First-principles data

At the G0W0 with the Wannier-Mott model (from r²SCAN) level, CaMg₂Zr₃N₆ (Fddd) (remark: with the binding by the Wannier-Mott model) shows a computed G0W0+BSE optical gap of 1.36 eV and a lowest direct excitonic transition energy from G₀W₀ and the Bethe–Salpeter equation of 1.36 eV. At the HSE06 level, CsTeO₂F (Cm) shows a computed min. direct gap of 3.25 eV and a computed band gap with SOC of 3.25 eV. According to HSE06, LiInSiO₄ (Pnma) has a cell volume per atom of 11.1 Å³ per atom. In the lab, LiInSiO4 (Pnma) shows a volume of 11.02 Å³/atom (293 K, diffraction). According to r²SCAN+rVV10, ordered Cu₂Te₀.₅S₀.₅ (C222₁) has a modulus of elasticity in shear of 24 GPa and an E-modulus of 66 GPa. At the r²SCAN+rVV10 level, the (01-11) surface of Mg2SI2 (P-3m1) shows a surface energy γ of 0.26 J m-2. At the r²SCAN+rVV10 level, Tm₄MgC₂S₂Br₂ (P3̄m1) shows a cell volume per atom of 19.8 Å³ per atom. According to r2SCAN, HfTi₂AlN (Cmcm) has a cell volume per atom of 14.8 Å³ per atom. According to a search for hops corrected in HSE06 (with a learned potential, which alone relaxed some or all structures), A-type dysprosium oxide has a 3D migration barrier of interstitial H (HSE06) of 0.69 eV. At the r2SCAN level, SrY₃Si₄ (Pmmn) (treated as non-magnetic) shows a crystallographic density Dx of 4.20 g/cm^3, an E_coh per atom of 4.89 eV per atom and a Fermi-level density of states of 0.45 per eV per atom. According to r2SCAN, a (201)-oriented La₂Ti₃O₉ surface (Cm) has a surface energy γ of 1.14 J m-2. At the r²SCAN+rVV10 level, NaLaTe2 (R-3m) shows a net spin moment of 0.00 Bohr magnetons per atom. At the r2SCAN level, a (100)-oriented ZnBe₂S₃ surface (Cc) shows a surface energy γ of 0.60 J m-2. According to r²SCAN, without spin-orbit coupling, over all directions, Ag2CuPO4 (P1) has an electron band mass of 0.90 m_e. According to r2SCAN, a (210)-oriented titanium diphosphide surface (Pnma) has a surface energy γ of 1.10 J m-2. According to vdW-DF3-opt2, ScGeTe₃ (R3̄) has a net spin moment of 0.00 Bohr magnetons per atom. According to r²SCAN+rVV10, BaAgZnAlTe₄ (I4̄) has a net spin moment of 0.00 Bohr magnetons per atom.